DSH gives Sc2O2S (space group P-3m1) (-4.5% uniaxial strain along [0001]) a calculated min. direct gap of 4.519 eV.

HSEsol predicts that RuPdP (space group F-43m) has a density of states within about 0.2 eV of the Fermi energy of 0.308 states/eV per atom and a Fermi-surface average of v_F of 9.074 10⁵ m/s.

PET-MAD-S 1.6 (machine-learned potential) gives the rhodium germanide Rh₃Ge₂ (space group P3̄m1) a V/N of 14.9 A^3/atom.

optB88-vdW predicts that the tungsten ruthenium germanide WRu₃Ge₄ (space group R3) has a density of states within about 0.2 eV of the Fermi energy of 0.744 states/eV per atom.

SCAN+rVV10 predicts that the W-Pt-Ru compound WPtRu (space group P4/nmm) has a density of states within about 0.2 eV of the Fermi energy of 0.548 states/eV per atom.

PBEsol+DMFT gives the Zr-Ni-Sn compound Zr₄NiSn (space group I422) (in the unit cell of Zr₄NiGe) a largest persistent d-electron local moment in the paramagnet of 0.066 μB, a largest instantaneous d-shell magnetic moment of 1.037 μB and a quasiparticle mass enhancement 1/Z of 1.048.

TASK gives Zn₂SiGePAs₃ (space group P1) a hole conductivity effective mass (directional harmonic mean) of 0.239 m0.

r2SCAN meta-GGA gives the magnesium mercury zinc selenide MgHgZnSe₃ (space group P3m1) (biaxially strained by -3% in the (112̄0) plane) (remark: without LO-TO splitting) a maximum zone-center phonon frequency (no LO-TO splitting) of 307 cm⁻¹.

DFT (PBEsol) predicts that NaKTl2Br4 (space group Cmmm) has an ε(0) of 11.9.

DFT (PBEsol) gives the magnesium zinc oxide MgZn₃O₄ (space group Cmmm) (uniaxial strain ε = -1.2% along [100]) a total energy per atom referenced to zero strain of 1.103 meV atom⁻¹ and a uniaxial stress (tension positive) of -2.584 GPa.

DFT (PBEsol) predicts that MgCN₂ (space group C2/m) (remark: doubtful: it relaxed to a cell whose proportions differ from the given one's by over 8%) has a C44 of 2.88 GPa, an isotropic Poisson ratio (VRH) of 0.385, an aggregate compressional wave velocity V_P of 7.450 km/s, a speed of sound (shear waves, polycrystal) of 3.227 km/s and a Debye temperature (elastic) of 490.1 K.

PET-OMat-S (machine-learned potential) gives the hafnium molybdenum carbide HfMoC (space group Fmmm) a Voigt–Reuss–Hill shear modulus of 94.59 GPa, a polycrystalline Young's modulus (Hill) of 249.3 GPa, an isotropic Poisson ratio (VRH) of 0.318, an aggregate compressional wave velocity V_P of 5.405 km/s, a speed of sound (shear waves, polycrystal) of 2.794 km/s and a Debye temperature (elastic) of 395.2 K.

PET-MAD-S 1.6 (machine-learned potential) predicts that the indium tin sulfide In₄SnS₃ (space group I4/mmm) (in the unit cell of In₄GeS₃) (remark: without LO-TO splitting) has a maximum zone-center phonon frequency (no LO-TO splitting) of 220 cm⁻¹.

HISS gives Al₂Sn₂Se₃S (space group Fmm2) a V/N of 25.7 A^3/atom.

PET-OMAD-S (machine-learned potential) gives the Mg-Ir-Cu compound Mg₆IrCu₂ (space group P3̄m1) a bulk modulus B of 62 GPa.

TASK gives K2AuCuS2 (space group C2/m) a calculated electronic band gap of 2.20 eV.

BLYP predicts that the sodium hafnium nitride NaHf₂N₃ (space group P3̄m1) (biaxially strained by +1% in the (0001) plane) has a minimum optical phonon frequency ω_min at the Γ point (imaginary modes negative) of 56.97 cm⁻¹.

HSE06 hybrid DFT gives the Pd-Mo compound Pd₄Mo (space group R3̄m) (in the unit cell of Ta₄Mo) a density of states within about 0.2 eV of the Fermi energy of 0.551 states/eV per atom.

HSE06 hybrid DFT predicts that ZrMnCoGe (space group F-43m) (-3% biaxial strain in the (001) plane) (remark: without LO-TO splitting) has a maximum zone-center phonon frequency (no LO-TO splitting) of 304 cm⁻¹.

r2SCAN+D3(BJ) gives the barium yttrium fluoride BaYF₅ (space group P4/mmm) (biaxially strained by -0.75% in the (001) plane) a minimum optical phonon frequency ω_min at the Γ point (imaginary modes negative) of 97.20 cm⁻¹, an average high-frequency dielectric constant of 2.562, an isotropically averaged refractive index n(λ → ∞) of 1.601 and a birefringence n_∥ − n_⊥ relative to the optic axis of -0.023.

r2SCAN meta-GGA predicts that Y₄Te₃SeF₄ (space group Cm) has an average distance from Se to its 4 nearest neighbors of 2.868 Å and an average distance from Te to its 4 nearest neighbors of 3.028 Å.

r2SCAN meta-GGA predicts that the magnesium mercury zinc telluride Mg₂HgZnTe₄ (space group R3m) has a cell parameter a of 4.529 Å, a length of lattice vector c of 44.44 Å, a volumetric mass density of 5.205 g/cm3 and a mean nearest-neighbour (NN) spacing of 2.750 Å.

DFT (PBEsol) predicts that the Ba-Pt-In-Sn compound BaPtInSn₂ (space group Imm2) (biaxially strained by -0.8% in the (001) plane) has a V/N of 26.1 A^3/atom.

r2SCAN meta-GGA predicts that the Ta-Zn-Ga-Mg compound TaZnGaMg (space group I4̄m2) (remark: without LO-TO splitting) has a maximum zone-center phonon frequency (no LO-TO splitting) of 319 cm⁻¹.

HSE06 hybrid DFT gives BaMgH₂O₂At₂ (space group Cm) a volumetric mass density of 5.173 g/cm3, a mean nearest-neighbour (NN) spacing of 1.787 Å, a cell parameter a of 13.96 Å, a lattice parameter b of 4.317 Å, a length of lattice vector c of 6.876 Å and a conventional-cell β of 107.5 °.

PET-MAD-S 1.6 (machine-learned potential) predicts that the Rh-Al compound Rh₂Al₃ (space group I4/mmm) has a V/N of 13.7 A^3/atom.

RS-DDH predicts that BaSbO₃ (space group R3) (in the unit cell of BaBiO₃) has a calculated electronic band gap of 3.76 eV. In the lab, unstrained BaSbO3 (breathing-distorted cubic perovskite, Fm-3m) shows a smallest direct gap of 2.54 eV (powder, 300 K, diffuse reflectance spectroscopy).

DFT (PBEsol) predicts that the aluminum nitride AlN (space group P4₂/mnm) has an aggregate compressional wave velocity V_P of 10.11 km/s, a speed of sound (shear waves, polycrystal) of 5.561 km/s and a Debye temperature (elastic) of 832.0 K. Experimentally, AlN (P63mc) has a longitudinal speed of sound of 10.4 km/s and a transverse speed of sound of 6280 m/s, or 6.28 km/s (ceramic). Experimentally, AlN (wurtzite, P63mc) has a Debye temperature of 1150 K.

r2SCAN meta-GGA predicts that the Ba-Ga-Sn compound BaGa₂Sn₃ (space group P6/mmm) has a V/N of 28.2 A^3/atom.

evGW0@PBEsol gives the strontium palladium hydride SrPdH₄ (space group Immm) (sheared by +3% between the [001] and [100] axes) a calculated min. direct gap of 3.249 eV.

r2SCAN+SOC predicts that SrZn4Pd (space group P-6m2) has a V/N of 18.3 A^3/atom.

r2SCAN meta-GGA predicts that the barium gold phosphide BaAuP (space group I4₁md) has a V/N of 25.6 A^3/atom.